compound & space group & case & functional & remark & result & measured \\
\hline
ordered Ga$_{2.5}$Al$_{0.5}$N$_{2}$As & P3m1 & neutral As$_\text{N}$ center (site 3 of 4), relative to the pure elements, supercell of 36 atoms & MACE-MPA-0 (machine-learned potential) & - & E$_{f}$ 1.8 eV & - \\
ordered Ge$_{0.8}$Si$_{0.2}$ & C2/m & (100)-oriented surface, 11.5-Å-thick slab passivated with hydrogen & rev-vdW-DF2 & - & ionisation energy 4.2 eV & - \\
Ti$_{2}$NbMoN$_{4}$ & P$\bar{3}$m1 & neutral Mo$_\text{Nb}$ center, relative to the pure elements, supercell of 32 atoms & AM05 & doubtful: it includes the strain energy of another functional's geometry & E$_{f}$ 0.9 eV & - \\
Au & Fm$\bar{3}$m & - & EAM (force field) & - & V/N 17 Å³/atom & volume = 16.88 Å³/atom (293 K, diffraction) \\